DFT results

- Pd<sub>4</sub>Ag in R-3m: HISS atomic volume 15.4 Å^3/atom
- Cs<sub>4</sub>Li<sub>4</sub>Te<sub>3</sub>Se in I4mm: r²SCAN atomic volume 34.0 Å^3/atom
- CdSn<sub>3</sub>Se<sub>4</sub> in Pm-3m: MS-PBEl atomic volume 26.3 Å^3/atom
- CsCoS<sub>2</sub> in Immm, under uniaxial strain of -3.6% in the [001] direction: r²SCAN atomic volume 28.7 Å^3/atom
- Ca4AsSbO in I4mm: MACE-MPA-0 (machine-learned potential) atomic volume 25.0 Å^3/atom
- K<sub>4</sub>H<sub>2</sub>ClBr in P2/m, +1.5% biaxial strain parallel to (001): PBEsol atomic volume 28.2 Å^3/atom
- NaNCO in R3m, at 7.5 GPa: PET-MAD-S 1.6 (machine-learned potential) atomic volume 11.5 Å^3/atom; vs observed: NaNCO (R3m) at ambient pressure: volume 13.93 Å³/atom (diffraction)
- YTiIr<sub>2</sub> in P4/mmm: PBEsol atomic volume 16.8 Å^3/atom
- H<sub>2</sub>AlBr<sub>5</sub> in P1: LDA atomic volume 24.1 Å^3/atom
- Ca2NiAuN in P4/mmm: HSE06 atomic volume 18.1 Å^3/atom
- theta-MnN in I4/mmm, -1.5% uniaxial strain along [110]: PBEsol atomic volume 8.4 Å^3/atom
- RuPt<sub>3</sub> in Pmmm: LDA atomic volume 14.3 Å^3/atom
- B7AlN8 in P3m1: r²SCAN atomic volume 6.4 Å^3/atom
- AuSI in P-1: optB88-vdW atomic volume 29.6 Å^3/atom
- ZrZnBi in I4/mmm: PBEsol atomic volume 22.0 Å^3/atom
- Ge2Si5C in Amm2: SCAN+rVV10 atomic volume 18.0 Å^3/atom
- Cd2Zn3S2Se3 in R3m, +1% biaxial strain in the (11-20) plane: PBEsol atomic volume 23.5 Å^3/atom
- Nb<sub>2</sub>Ni<sub>3</sub>RhAl<sub>6</sub> in I4mm, under 5 GPa: r²SCAN atomic volume 13.3 Å^3/atom
- rock-salt ZrC in Fm-3m: MS0 atomic volume 13.0 Å^3/atom; vs observed: volume 12.98 Å³/atom (298 K, diffraction)
- MoF<sub>3</sub> in C2/m: r2SCAN+rVV10 atomic volume 11.5 Å^3/atom; vs observed: MoF3 (Pm-3m): volume 14.81 Å³/atom (diffraction)
- Pb2ZnSSe2 in P-3m1: PBEsol atomic volume 23.9 Å^3/atom
- MgZrZn<sub>2</sub> in P4/mmm: r2SCAN+SOC atomic volume 17.7 Å^3/atom
- LaCuSe2 in R-3m: optPBE-vdW atomic volume 34.2 Å^3/atom; vs observed: LaCuSe2 (P21/c): volume 23.06 Å³/atom (diffraction)
- Sc2S3 in C2/c: PET-OMAD-S (machine-learned potential) atomic volume 20.4 Å^3/atom